At the DFT-LDA level, Hf₂AlTiC₄ [Pmmm] shows a largest Hf–ligand distance in the first coordination shell of 2.244 Å. At the PET-OMat-S (machine-learned potential) level, baddeleyite TiO₂ shows a mean atomic volume of 10.0 A^3/atom. When it is measured, the volume is 8.68 Å³/atom (diffraction).